Simulation summary

nickel monoxide [#225], (001) in-plane biaxial strain of +1.6%
functional: DFT (PBEsol)
remark: not the ground state; doubtful: two programs disagree under PBEsol
total magnetic moment per atom: 0.59 Bohr magnetons per atom

Hg₂GeS₄ [#121]
functional: DFT (PBEsol)
hole conductivity effective mass (directional harmonic mean): 0.332 mₑ
median energy of optical transitions: 4.473 eV

Au₆CuAl₂ [#12], (001) in-plane biaxial strain of +1.2%
functional: r2SCAN meta-GGA
cell volume per atom: 16.5 Å³/atom

Pd₅Zn₃ [#65], (010) in-plane biaxial strain of -1.5%
functional: r2SCAN meta-GGA
lattice constant a: 6.746 Å
lattice parameter b: 8.366 Å
c-axis length: 4.012 Å
density: 10.68 g/cm^3
average nearest-neighbour interatomic distance: 2.589 Å
shortest bond length from Pd to its first coordination sphere: 2.505 Å

C₄H₇BrINO₂ [#9]
functional: HSE06 hybrid DFT
density: 1.946 g/cm^3
average nearest-neighbour interatomic distance: 1.314 Å
lattice constant a: 15.82 Å
lattice parameter b: 6.027 Å
c-axis length: 12.98 Å
lattice angle β of the conventional cell: 121.9 °

ScTaMo₄ [#12]
functional: vdW-DF-C09
electronic density of states near the Fermi level (within about 0.2 eV): 0.749 states/eV per atom

In₄AlP₄Sb [#44], (001) in-plane biaxial strain of -1.5%
functional: LAK
calculated direct band gap: 0.814 eV

AgCuAl2S4 [I-42m], +1% biaxial strain in the (001) plane
functional: SevenNet-l3i5 (machine-learned potential)
cell volume per atom: 20.3 Å³/atom

C₄H₆I₂N₂Zn [#63], at 2 GPa
functional: HSE06+D3(BJ)
CBM effective mass: 1.00 mₑ

In8As7Sb [I-42m]
functional: HSE06 hybrid DFT
calculated direct band gap: 0.281 eV

tetrafluoroethene [#14]
functional: HSE06+D3
calculated direct band gap: 6.477 eV

ScB₃N₄ [#8]
functional: r2SCAN meta-GGA
cell volume per atom: 8.6 Å³/atom

Pt₉LiAg₂ [#164], (0001) in-plane biaxial strain of -0.8%
functional: r2SCAN meta-GGA
lattice constant a: 5.517 Å
c-axis length: 6.882 Å
density: 18.11 g/cm^3
average nearest-neighbour interatomic distance: 2.741 Å
shortest bond length from Pt to its first coordination sphere: 2.726 Å
maximum distance from Pt to its first-shell neighbors: 2.857 Å

Cu₂CrSiSe₄ [#31]
functional: DFT (PBEsol)
cell volume per atom: 21.0 Å³/atom

Mg₃Hg₃Se₄Te₂ [#156]
functional: SG4
cell volume per atom: 29.5 Å³/atom

Sr₃HfTiMnO₉ [#156], cell parameters taken from Ba₃HfTiMnO₉
functional: mTASK
total magnetic moment per atom: 0.20 Bohr magnetons per atom

CaB₂F₈ [#164]
functional: DFT-LDA
remark: doubtful: it includes the strain energy of another functional's geometry
formation enthalpy: -3.40 eV per atom

C₄H₄N₈ [#14], at 2 GPa
functional: rVV10
lowest optical-branch frequency at the BZ center (negative for an imaginary mode): 49.91 cm⁻¹

Zn4Hg3Se3Te4 [R3m], +1% biaxial strain in the (0001) plane
functional: SevenNet-0 (machine-learned potential)
cell volume per atom: 30.1 Å³/atom

TiPtPb [#216]
functional: DFT (PBEsol)
cell volume per atom: 20.4 Å³/atom

C₆HI₂N₃O₆ [#5], at 1.5 GPa
functional: TASK
remark: doubtful
hole conductivity effective mass (directional harmonic mean): 2.316 mₑ

Ti3Pt2NiSi3 [Cc]
functional: HSE06 hybrid DFT
cell volume per atom: 15.8 Å³/atom

wurtzstannite copper zinc tin sulphide
functional: optB88-vdW
remark: doubtful: it includes the strain energy of another functional's geometry
formation enthalpy: -0.58 eV per atom
expt.: Cu2ZnSnS4 (I-4): formation enthalpy -468 kJ/mol (at 298 K, by reaction calorimetry from simple sulphides)

BeZnHg₃Te₅ [#6]
functional: GW (G0W0@r2SCAN)
calculated E_g: 0.75 eV